Computed values

Q: What does HSE06 give for Ti₃Al [I4/mmm]?
A: The density of states within about 0.2 eV of the Fermi energy is 0.588 states/eV per atom and the mean carrier speed at the Fermi energy is 3.463 10⁵ m/s.

Task: estimate the r2SCAN result for In2B3P3As2 [R3m].
Answer: mass density 4.789 g/cm³, mean nearest-neighbour distance 2.117 Å, unit cell dimension a 3.177 Å, unit cell dimension c 60.08 Å and mean distance between the boron site and the 4 closest atoms 1.969 Å

Q: What does HSE06 give for Ba₂CoSn [R3m]?
A: The lowest optical phonon frequency at Γ (imaginary shown as negative) is 57.65 cm⁻¹.

Q: What does MACE-MPA-0 (machine-learned potential) give for RbNaAg₂Te₂ [P3̄m1]?
A: The second-order elastic constant C44 is 11.53 GPa, the Poisson's ratio from the Hill-averaged bulk and shear moduli is 0.275, the v_L (polycrystal) is 2.808 km/s, the shear sound speed (polycrystalline) is 1.565 km/s and the Debye temperature from elastic constants is 166.1 K.

Task: estimate the SevenNet-l3i5 (machine-learned potential) result for CaTaNO₂ [P4mm].
Answer: second-order elastic constant C44 37.54 GPa, Poisson's ratio from the Hill-averaged bulk and shear moduli 0.310, v_L (polycrystal) 4.950 km/s, shear sound speed (polycrystalline) 2.597 km/s and Debye temperature from elastic constants 362.7 K

Task: estimate the r2SCAN result for Sr₂ThLi₂Te₅ [C2/m].
Answer: enthalpy of formation -1.59 eV atom⁻¹

Q: What does PBEsol give for Hf₂Si₃Ge₅ [R3m]?
A: The V/N is 23.6 Å^3/atom.

Experiment gives InSb (F-43m) a volume of 34.12 Å³/atom (diffraction).
Task: estimate the PET-OMAD-S+D3(BJ) (machine-learned potential) result for zinc-blende InSb [F-43m].
Answer: V/N 33.3 Å^3/atom

Task: estimate the PBEsol result for Zr₂S [P6₃/mmc] (under uniaxial strain of -1.5% in the [0001] direction).
Answer: lowest optical phonon frequency at Γ (imaginary shown as negative) 79.65 cm⁻¹

Task: estimate the LDA result for KRbCdFCl3 [Imm2].
Answer: effective mass of electrons 0.45 m0

Q: What does PBEsol give for CdHg₂ZnTe₂S₂ [Amm2]?
A: The shear sound speed (polycrystalline) is 1.534 km/s and the Debye temperature from elastic constants is 169.5 K.

Task: estimate the PBEsol result for In2PSb [R3m] (remark: without LO-TO splitting).
Answer: top zone-centre optical mode 305 cm⁻¹

Experiment gives LaSe (Fm-3m) a volume of 27.65 Å³/atom (diffraction).
Q: What does LDA give for rock-salt LaSe [Fm-3m]?
A: The V/N is 26.7 Å^3/atom.

Q: What does GAM give for InGa3P3Sb [R3m] (+1% biaxial strain in the (0001) plane)?
A: The ΔE vs. the undeformed cell is 1.842 meV/atom and the avg. in-plane stress (+ = tension) is 1.308 GPa.

Task: estimate the optPBE-vdW result for GaAl₂As₃ [I4̄m2] (under uniaxial strain of +1% in the [001] direction).
Answer: V/N 23.9 Å^3/atom

Experiment gives unstrained SnS2 (P-3m1) a highest zone-centre phonon of 339 cm⁻¹ (single crystal, room-temperature far-infrared reflectivity).
Task: estimate the CHGNet 0.3.0+D3(BJ) (machine-learned potential) result for 2H-SnS₂ [P3̄m1] ((101̄0) in-plane biaxial strain of +1.6%) (remark: without LO-TO splitting).
Answer: top zone-centre optical mode 265 cm⁻¹

Task: estimate the MVS result for NaCeS₂ [R3̄m] (in the unit cell of NaCeSe₂).
Answer: max. atomic spin moment m_s 1.110 μB

Task: estimate the PBEsol result for cubic InP [F4̄3m] ((110) in-plane biaxial strain of -1%).
Answer: ΔE vs. the undeformed cell 2.085 meV/atom and avg. in-plane stress (+ = tension) -1.304 GPa

Q: What does PBEsol give for Y₂Sc₂Se₃S [Pm] ((001) in-plane biaxial strain of -3%)?
A: The lowest optical phonon frequency at Γ (imaginary shown as negative) is 99.17 cm⁻¹.

Task: estimate the PBEsol result for Cu₂TlAlS₄ [I4̄2m].
Answer: lowest optical phonon frequency at Γ (imaginary shown as negative) 59.57 cm⁻¹, directionally averaged lattice thermal conductivity κ_L at 300 K 6.407 W/mK and average lattice thermal conductivity of the isotopically pure crystal at 300 K 6.444 W/mK

Task: estimate the PET-MAD-S 1.6+D3(BJ) (machine-learned potential) result for Cu₂SnBr₆ [R3̄] (remark: without LO-TO splitting).
Answer: top zone-centre optical mode 207 cm⁻¹

Task: estimate the PBEsol result for Be3ZnS3Se [P3m1].
Answer: effective mass of electrons 0.45 m0

When Co2P2O7 (C2/m) is measured, the volume is 11.36 Å³/atom (298 K, diffraction).
Q: What does r2SCANh give for thortveitite-type Co₂P₂O₇?
A: The V/N is 10.7 Å^3/atom.

Task: estimate the r2SCAN+D3(BJ) result for As₂Se₃ [P3̄m1].
Answer: lowest optical phonon frequency at Γ (imaginary shown as negative) 43.28 cm⁻¹